Simulation summary

Compound & Symmetry & Case & lab value & Theory & Valence band maximum below the vacuum level [eV] \\
\hline
tungsten disulfide (WS₂) & P6₃/mmc & ultrathin sheet, 2 layers thick & WS2 (R3m): ionisation energy = 5.74 eV (film, 1 layer) & DFT-LDA & 5.50 \\